First-principles data

| Formula | Symmetry | Case | measured | Theory | Result |
|---|---|---|---|---|---|
| γ′-Ni₃Ga | - | bismuth dopant on a gallium site, 1 in 8 | - | GGA-PBE | density of states within about 0.4 eV of the Fermi energy 0.873 states/eV per atom; spin polarization P close to the Fermi level -29.50 %; net μ_spin per cell 5.08 μ_B; maximum local spin moment 0.268 μ_B |
| SiC | Cm | Sb substituting for Si (site 6 of 6), 1 in 12 | undoped SiC (α, P63mc): band gap 3.02 eV (indirect) | PBEsol+D3 | computed largest Eg near the Fermi energy 0.370 eV; computed energy separation between the highest filled and lowest empty states 0.000 eV |
| TiZrPTe₂ | - | neutral tellurium antisite on the phosphorus site (next to 4 Ti and 2 Zr) in a sheet, 20-atom cell, from the pure elements | - | GGA-PBE | formation enthalpy 1.7 eV |
| alpha-germanium | - | - | volume 22.64 Å³/atom (298 K, diffraction) | GGA-PBE | cell volume per atom 24 A^3/atom |